When GaAl2N3 in C222 (at 5 GPa) is calculated with LDA, the hole effective mass (harmonic mean over directions) is 0.625 m_0.
We ran HSE06@PBE on WMoS2Te2 in P3m1 (+1.6% uniaxial strain along [1-100], other dimensions held) and found that its calculated E_gap is 0.63 eV.
When LaScFe4 in F-43m is calculated with PBEsol, the net magnetic moment μ is 1.12 μB per atom.
When ordered ZnS0.5Se0.5 in P-4m2 is calculated with PBEsol, the hole effective mass (harmonic mean over directions) is 0.293 m_0, the modulus of rigidity (Hill average) is 31.04 GPa, the E_Hill is 81.31 GPa, the elastic stiffness c11 is 120.5 GPa and the elastic stiffness c12 is 33.74 GPa.
We ran PBE on ordered Sn0.3Si0.7 in R3m (remark: doubtful: it includes the strain energy of another functional's geometry) and found that its E_f is 0.17 eV per atom.
When Fe2ZnB2 in Cmmm is calculated with MACE-MPA-0 (machine-learned potential), the volume per atom is 9.1 Å^3/atom.
We ran MACE-MPA-0 (machine-learned potential) on Na2VNbO6 in Fm-3m and found that its volume per atom is 11.8 Å^3/atom.
We ran PET-OMat-S (machine-learned potential) on orthorhombic MgGeN2 (+1% uniaxial strain along [010]) and found that its total energy per atom referenced to zero strain is 0.747 meV atom⁻¹ and its stress along the uniaxial loading direction (positive for tension) is 1.939 GPa.
When wurtzite InSb in P63mc is calculated with PBEsol (remark: doubtful), the elastic stiffness c44 is 16.20 GPa, the ν_VRH is 0.308, the estimated Vickers hardness (empirical correlation) is 2.853 GPa, the longitudinal sound speed in the polycrystalline material is 3.462 km s⁻¹, the vt (polycrystal) is 1.825 km s⁻¹ and the Debye temperature from elastic constants is 186.4 K. Experiment gives InSb (F-43m) a Poisson's ratio of 0.298 (isotropic average of measured elastic constants), a longitudinal speed of sound of 3.8 km/s and a transverse speed of sound of 1.91 km/s (293 K). Experiment gives InSb (zincblende, F-43m) a Knoop hardness of 223 kgf/mm² (300 K) and a Debye temperature of 200 K (from elastic constants).
When tetragonal rutile SnO2 is calculated with PBE+SOC, the calculated E_gap is 0.69 eV. In experiments on it, the band gap is 3.6 eV (bulk).
We ran MACE-MPA-0 (machine-learned potential) on MgHgIn4S8 in F-43m (+1.5% biaxial strain in the (110) plane) and found that its volume per atom is 23.8 Å^3/atom.
We ran PET-OMat-S (machine-learned potential) on Mn4SiGe3 in R3 (-1.5% biaxial strain in the (11-20) plane) and found that its volume per atom is 12.9 Å^3/atom.